DFT results

GGA-PBEsol run on orthorhombic MgZn₅S₆ (No. 21) finished: calculated density = 3.807 g/cm^3, mean nearest-neighbour distance = 2.333 Å, lattice parameter a = 5.406 Å, lattice parameter b = 16.22 Å, c lattice constant = 5.407 Å, average distance from the Zn site to its 4 nearest neighbors = 2.326 Å
MS-PBEl run on VSe2 (P-3m1), spins alternating (0001) planes finished: density of states N(E) averaged over approximately E_F ± 0.4 eV = 0.579 states/eV per atom, maximum site-projected spin moment = 1.168 Bohr magnetons
HSE run on trigonal Nb₂SSeTe₂ (No. 156), biaxially strained by +1% in the (0001) plane, cell otherwise fixed finished: computed bandgap energy = 0.00 eV
r²SCAN run on Fe2CoGe (F-43m) finished: density of states N(E) averaged over approximately E_F ± 0.2 eV = 0.673 states/eV per atom, average electron speed at the Fermi level = 3.664 10⁵ m/s, spin polarisation in the vicinity of the Fermi level = -39.79 %, maximum site-projected spin moment = 2.820 Bohr magnetons
GGA-PBEsol run on rhombohedral Cd₆S₅Te (No. 146), +1% axial strain along [11̄00] at fixed cross-section finished: hole conductivity effective mass (directional harmonic mean) = 0.336 m0, total energy per atom referenced to zero strain = 0.399 meV per atom, uniaxial normal stress (compression negative) = 0.782 GPa
r²SCAN+D3(BJ) run on monoclinic C₂₀H₁₂N₄S₄ (No. 15), at 3 gigapascals finished: lattice parameter a = 10.59 Å, lattice parameter b = 8.422 Å, c lattice constant = 17.33 Å, calculated density = 1.918 g/cm^3, mean nearest-neighbour distance = 1.250 Å, shortest S nearest-neighbour distance = 1.606 Å; vs measured: C20H12N4S4 (C2/c): a = 11.796, b = 8.562, c = 18.814 Å (single crystal, 293 K, single-crystal X-ray diffraction, on the paper's own axes)
r²SCAN run on V2Fe2PtNi3 (I4mm) finished: density of states N(E) averaged over approximately E_F ± 0.2 eV = 0.709 states/eV per atom, spin polarisation in the vicinity of the Fermi level = -7.72 %, VRH shear modulus G = 89.26 GPa, VRH-averaged elastic modulus E = 233.5 GPa, c11 = 249.0 GPa, c12 = 187.1 GPa
optB86b-vdW run on cubic V₃SbRh₁₂ (No. 229) finished: density of states N(E) averaged over approximately E_F ± 0.4 eV = 0.798 states/eV per atom
GGA-PBEsol run on tetragonal YIr₂Ge₂ (No. 129) finished: cell volume per atom = 17.5 Å³ per atom
DFT-LDA run on triclinic C₄H₈N₃O₄As (No. 1), at 0.5 gigapascals (remark: doubtful) finished: hole conductivity effective mass (directional harmonic mean) = 4.220 m0
r²SCAN run on orthorhombic Au₂HgSiS₂Se₂ (No. 42) finished: formation energy = -0.20 eV atom⁻¹
r²SCAN run on Pd3InSn2 (P-6m2), at 2 GPa finished: cell volume per atom = 20.2 Å³ per atom
TPSS run on Bi3Se4 (R-3m), -1% biaxial strain in the (0001) plane finished: density of states N(E) averaged over approximately E_F ± 0.2 eV = 0.375 states/eV per atom
r²SCAN run on rhombohedral WCr₄Mo₂ (No. 166) finished: formation energy = 0.24 eV atom⁻¹
r²SCAN run on RuNiCu3Al5 (P4mm) (remark: without LO-TO splitting) finished: highest Γ-point phonon frequency = 401 cm^-1
GGA-PBEsol run on rhombohedral Mg₃Hg₄Se₂Te₅ (No. 160), +1.6% axial strain along [0001] at fixed cross-section finished: total energy per atom referenced to zero strain = 1.592 meV per atom, uniaxial normal stress (compression negative) = 1.006 GPa
AM05 run on tetragonal UCuAs₂ (No. 129) finished: density of states N(E) averaged over approximately E_F ± 0.2 eV = 1.724 states/eV per atom, spin polarisation in the vicinity of the Fermi level = 81.28 %, maximum site-projected spin moment = 1.961 Bohr magnetons
GGA-PBEsol run on orthorhombic WCoGe (No. 62), at the lattice parameters of TiCoGe finished: density of states N(E) averaged over approximately E_F ± 0.4 eV = 0.765 states/eV per atom
SCAN run on Al2SnO5 (Pnnm) finished: computed bandgap energy = 3.20 eV
HSE06+D3(BJ) run on monoclinic C₁₈H₁₂N₂O₂ (No. 5) (remark: doubtful: it includes the strain energy of another functional's geometry) finished: formation energy = 0.02 eV atom⁻¹
r²SCAN+rVV10 run on rhombohedral In₂Ge₃S₃Te₃ (No. 160) finished: cell volume per atom = 25.1 Å³ per atom
r²SCAN run on monoclinic Li₂LuMnSe₄ (No. 10) finished: average distance from the Lu site to its 6 nearest neighbors = 2.771 Å
AM05 run on orthorhombic TiMo₂TaSi₄ (No. 25), -2.4% (100) biaxial strain (remark: doubtful) finished: density of states N(E) averaged over approximately E_F ± 0.2 eV = 0.464 states/eV per atom
r²SCAN run on AlB2-type HfB₂ finished: lattice parameter a = 3.133 Å, c lattice constant = 3.479 Å, calculated density = 11.23 g/cm^3, mean nearest-neighbour distance = 2.042 Å, shortest B nearest-neighbour distance = 1.809 Å, longest B bond length in the first coordination shell = 1.809 Å; vs measured: a = 3.142, c = 3.476 Å, density 11.19 g/cm³ (hexagonal, theoretical density)